First-principles data

Compound, Symmetry, Method, Bulk modulus B_0 [GPa], observed
monoclinic ordered Zr₀.₅Ti₀.₅O₂, C2/m, r2SCAN, 176, "Zr0.5Ti0.5O2 (columbite-type (alpha-PbO2), disordered cations, Pbcn): bulk modulus = 144 GPa (ceramic, 300 K, high-pressure x-ray diffraction)"